{"compound": "monoclinic NaBa7Nd4Zn24", "space_group": "Cm", "method": "DFT-r2SCAN", "remark": "4f levels left out", "calculated energy band gap [eV]": 0.00}
{"compound": "RbInCrF4", "space_group": "Cm", "method": "DFT-r2SCAN", "magnetic moment per atom [μB per atom]": 0.00}
{"compound": "Suzuki-type Li6VCl8", "observed": "volume = 18.18 Å³/atom (diffraction)", "method": "DFT-r2SCAN", "atomic volume [A^3/atom]": 18.0}
{"compound": "CuBrCl", "space_group": "Cm", "method": "DFT-PBEsol", "frontier d-band width [eV]": 0.95, "largest hopping integral in the frontier d bands [eV]": 0.129, "dimensionality of the network of ions linked by large transfer integrals": 2, "energy spread of the frontier d-orbital levels [eV]": 0.00}